Computed values

the gas-phase dissociative ionization e⁻ + SiF2Cl2 → SiF2Cl + Cl⁺ + 2 e⁻ / r2SCAN-D4//ωB97X-D3(BJ) (remark: not checked against measurements) / 0 K thermochemical threshold energy 17.84 eV
alpha-germanium selenide, hafnium incorporated on the germanium sublattice / hybrid DFT (HSE06) (remark: spin-orbit coupling matters here, and is left out; a less sure level; less sure for a partly filled d or f shell) / (1+/2+) CTL above the VBM 0.81 eV / (1+/2+) CTL below the CBM 0.55 eV / (0/1+) CTL above the VBM 1.15 eV / (0/1+) CTL below the CBM 0.21 eV
uncovered (0001) face of ruthenium, C atom (in C6H18HfN3; bonded to 3 H and N; C-N 1.45 Å; one of 5 alike) of the adsorbed product of the step Hf(NMe2)4 → Hf(NMe2)3* + NMe2*, adsorbed at a surface density of 0.99 × 10¹⁴ per cm² / r2SCAN+rVV10 (remark: the product may have lower forms) / bond distance R(C–H) 1.10 Å / vertical distance above the highest heavy atom of the adsorbate-free surface 5.2 Å
Br-doped Mo(111) (one substitutional dopant, site 0.7 Å below the surface), optimized geometry has Br off its nominal site / BEEF-vdW on rescaled rev-vdW-DF2 geometries (remark: the same calculation in rev-vdW-DF2 missed its lab check on pure metals) / substitution energy ΔE<sub>sub</sub> (Br source: HBr gas minus 0.5 H<sub>2</sub>, Mo sink: solid Mo) -1.00 eV / ΔE<sub>seg</sub> (this site minus the equivalent site at 5.2 Å depth) -5.17 eV
interstitial-type O defect near the boundary of non-crystalline Al<sub>2</sub>O<sub>3</sub> on non-crystalline InGa<sub>3</sub>Zn<sub>2</sub>O<sub>8</sub>, 0.9 Å into the amorphous InGa3Zn2O8 from interface 2, bonded to 1 Al + 1 Ga + 1 O at charge +2, bonded to 1 Ga + 1 In + 1 Zn at charge -2 / hybrid DFT (HSE06) (remark: one site in one model; a metastable level; the glass itself may hold the carrier; this method missed its lab check) / thermodynamic transition level ε(+1/0) relative to the valence band maximum of amorphous Al<sub>2</sub>O<sub>3</sub> 0.28 eV / E<sub>c</sub> − E(+1/0), amorphous Al<sub>2</sub>O<sub>3</sub> 5.16 eV
gas-phase dissociative ionization e⁻ + FeCpCl → FeCp⁺ + Cl + 2 e⁻ / PBE0-D3(BJ)//ωB97X-D3(BJ) (remark: not checked against measurements) / 0 K thermochemical threshold energy 11.35 eV
diffusion of the Si self-interstitial along the coincidence interface of Si-terminated CoSi2(111) with Ta-terminated WC-type TaN(0001), 7:12 supercell match, relative rotation 10.9°, with the strain (-2.2% and -2.2%) applied to TaN / DFT (r2SCAN) (remark: this method missed its lab check; an idealized interface; may depend on the cell's width; the defect's lowest form includes an antisite, and might come apart) / E<sub>segr</sub> vs the same defect in bulk CoSi<sub>2</sub> (<0 = bound) -0.75 eV
Si_Ni in NiSi(111) (Ni/Si termination, site depth 0.5 Å), c > a > b cell setting / rev-vdW-DF2 (remark: a host atom moved far off its site) / vertical position of Si above the clean surface's outermost atoms -0.53 Å / displacement Δr of Si from its nominal lattice site 0.14 Å / closest silicon–nickel contact distance 2.40 Å / distance from the Si atom to its nearest Si neighbor 2.46 Å / AIM atomic charge q_Si 0.12 e / maximum host-atom displacement 1.28 Å
amorphous-phase AlOF, ligand transfer F* + SiHCl(CH3)2 → Cl* + SiHF(CH3)2, which hands Cl to a top Al atom (originally bonded to 4 F and 2 O), A = 1.39 nm² per surface cell / r2SCAN+rVV10 (remark: this method missed its lab check on barriers; one site of one small amorphous model; the starting site has a lower form) / reaction barrier with respect to the adsorbed reactant 1.19 eV / transition-state energy vs. reactants at infinite separation 0.38 eV / backward barrier from the adsorbed product state 1.59 eV / highest overall barrier between any state and a later state, with the desorption step counted 1.19 eV
the reaction AlH2Br* → AlHBr* + H* on Al-terminated γ-TiAl(110) / rev-vdW-DF2 (remark: this method missed its lab check) / transition-state energy relative to the gas-phase reactant -2.02 eV
lone Cu adatom on a suspended 1H-MoS<sub>2</sub> sheet, one layer thick, with a 21.8° tilt boundary of pentagons and heptagons with Mo-Mo bonds / RPBE on r2SCAN+rVV10 geometries (remark: the same calculation in r2SCAN+rVV10 missed its lab check) / depth of the deepest binding site below the free-atom energy (positive if bound) 2.59 eV / transition-state energy for penetration relative to the free atom -1.32 eV / ΔE at the most stable site, relative to an adatom on the defect-free sheet -1.82 eV / saddle-point energy for permeation through the sheet, relative to an adatom on the pristine sheet -0.54 eV
single-layer Ga<sub>2</sub>Se<sub>3</sub> with an α-In<sub>2</sub>Se<sub>3</sub>-type structure, in a form with sixfold metals and the middle anion centred (AbCaB), on its own relaxed lattice / r2SCAN+rVV10 (remark: not checked against measurements) / energy relative to the polar phase 420.46 meV per 5-atom cell
parallel bilayer of PtS2 sliding from AbC AbC to AbC BcA stacking, anion positions in capital letters, lowest atomic plane first / DFT (LDA) (remark: not checked against measurements) / a (constrained to the monolayer lattice constant a<sub>ML</sub>) 3.519 Å / sliding barrier (out of AbC AbC stacking) 104.32 meV per unit cell / sliding barrier per area (out of AbC AbC stacking) 9.730 meV/Å² / sliding barrier (out of AbC BcA stacking) 5.21 meV per unit cell / peak interlayer shear stress (out of AbC AbC stacking) 2427 MPa
C<sub>2</sub>H<sub>5</sub>* → C<sub>2</sub>H<sub>4</sub>* + H* on Al/Ni-terminated NiAl(110) with 4.3 preadsorbed CN per nm², lateral cell area: 0.94 nm² / rev-vdW-DF2 (remark: this method missed its lab check on clean surfaces' barriers; the search may have missed a lower arrangement of the layer) / reaction barrier measured from the adsorbed reactant 0.78 eV / E<sub>a</sub> of the reverse step, with the products adsorbed apart as the reference 0.65 eV / transition-state energy relative to that on the clean surface, both referenced to the gas phase -0.12 eV
amorphous SiO2 with 4.1 OH per nm², C atom (in a molecule with no bond to the surface; bonded to 3 H and C; one of 2 alike) of intact adsorbed iPrOH, coverage 0.69 per nm² / r2SCAN on r2SCAN+rVV10 geometries (remark: one small patch, and a learned potential made the glass; the surface is metastable, as it has a lower form) / Bader effective charge of carbon in the ground state 0.00 e / net Bader charge of the core-ionized carbon atom, core-hole charge included -1.12 e / change in adsorbate Bader electron population from the ground state to the core-hole state (overestimates electron transfer) 0.06
amorphous Si<sub>3</sub>N<sub>4</sub> surface with 4.3 NH<sub>2</sub> nm⁻² and 4.3 NH nm⁻², reaction N-H* + Ru(tmm)(CO)3 → N-Ru(CO)3(tmm·H)* (Ru(tmm)(CO)3 = tricarbonyl(trimethylenemethane)ruthenium) at a full inhibitor layer of butyltrihydroxysilane (bound by Si(nBu)(OH)3 + NH2* → SiC4H11O3* + NH3; 3.4 per nm²), at a gas pressure of 10 Pa, in a 1.16 nm² simulation cell / transition-state theory on ωB97M-V//r2SCAN+rVV10 (remark: not checked against measurements; from a constrained structure, not a true saddle; its edge-sharing tetrahedra may be unusually reactive; one patch of a glass that a learned potential made; the final products' energy is unknown; the slab has a lower form; with estimated vibrations) / log10 of the net turnover frequency in s⁻¹ at 150 °C, neglecting competing reactions -47.5 / log10 of the net turnover frequency in s⁻¹ at 250 °C, neglecting competing reactions -38.5 / log10 of the net turnover frequency in s⁻¹ at 350 °C, neglecting competing reactions -32.4
bond-cleaving attack of HF, accompanied by H<sub>3</sub>PO<sub>4</sub>, on the Si–N bond of the Si3N4 cluster model SiF<sub>3</sub>-N(SiH<sub>3</sub>)<sub>2</sub> in water, 3 additional explicit water molecules, 1 M preassociated etchant, associative pathway / ωB97M-V/SMD//B3LYP-D4 (remark: this method missed its lab check) / electronic energy ΔE of the third reaction intermediate (adduct) measured from the separated reactants -107.0 kJ mol⁻¹ / relative electronic energy of TS4 (Si–N bond breaking, separated reactants set to zero) -76.5 kJ mol⁻¹ / electronic energy of the product complex relative to the isolated reactants -99.9 kJ mol⁻¹
LiAg<sub>2</sub>Ge (Fm-3m) / RPBE / lattice parameter a 6.5238 Å; vs measured: a = 6.326 Å (diffraction)
gaseous YCl3(NCMe), name: (acetonitrile)trichloroyttrium / binary-encounter-Bethe (BEB) theory on Hartree-Fock orbitals with an ωB97M-V threshold (remark: not checked against measurements; Hartree-Fock's electronic state may differ from DFT's) / peak electron-impact TICS 19.1 Å² / electron ionization (EI) cross-section peak energy 72 eV
Pca2₁ Hf<sub>0.5</sub>Zr<sub>0.5</sub>O<sub>2</sub> with 6.25% Sc on cation sites, compensated by vacancies on 1.56% of O sites, lattice-matched to the polar phase's (001) plane under +1% biaxial strain, own minimum-energy orientation, cation disorder from a single Hf<sub>15</sub>Zr<sub>15</sub>Sc<sub>2</sub>O<sub>63</sub> SQS / DFT (PBEsol) (remark: not checked against measurements) / relative energy with respect to the ferroelectric Pca2_1 film -5.2 meV per formula unit
dissociation of adsorbed cyclo[CH(SiCl<sub>3</sub>)CHCHCHCH] into adsorbed Cp and SiCl<sub>3</sub> on the Si-terminated (10-11) surface of hexagonal MoSi<sub>2</sub> / harmonic transition-state theory on r2SCAN+rVV10//rev-vdW-DF2 (remark: the same calculation in rev-vdW-DF2 missed its lab check on barriers) / log10 of the forward rate coefficient in s⁻¹ at 200 °C -9.6 / log10 of the forward rate coefficient in s⁻¹ at 300 °C -5.4 / log10 of the forward rate coefficient in s⁻¹ at 400 °C -2.5 / base-10 logarithm of the per-site reverse rate constant in s⁻¹ at 300 °C and unit coverages -3.6 / common logarithm of the reaction probability per molecule striking the surface from the gas at 300 °C -11.0
clean (100)-oriented TiN surface, reaction RuO4 → RuO3* + O* at a full inhibitor layer of butylphosphonic acid (bound by BuPO3H2 → PC4H10O3* + ½ H2; 5.6 per nm²), less one molecule per cell,, at a gas pressure of 10 Pa, in a 1.78 nm² simulation cell / transition-state theory on r2SCAN+rVV10 (remark: not checked against measurements; a surface atom is drawn up, over an unknown barrier; from a constrained structure, not a true saddle; its electronic state is in doubt; with estimated vibrations) / base-10 logarithm of the reverse rate coefficient in s⁻¹ at 250 °C 5.9 / log10 γ (γ = reaction probability per collision) at 250 °C 0.0
reaction Rh(acac)(cod)* → Rh(cod)* + acac* on Rh(111), acac: acetylacetonate, cod: 1,5-cyclooctadiene / RPBE//rev-vdW-DF2 (remark: the reactant is unbound in this method, so this means little) / reaction barrier measured from the adsorbed reactant 0.08 eV
anatase TiO2, stress-free, space group I41/amd, the ideal anatase cell's axes a ≤ b / DFT (PBEsol) (remark: the same calculation in PBEsol on the r2SCAN+rVV10 structure missed its lab check) / ε<sub>∞</sub> along a 6.86 / ion-clamped dielectric constant along b 6.86 / high-frequency relative permittivity parallel to the c axis 6.27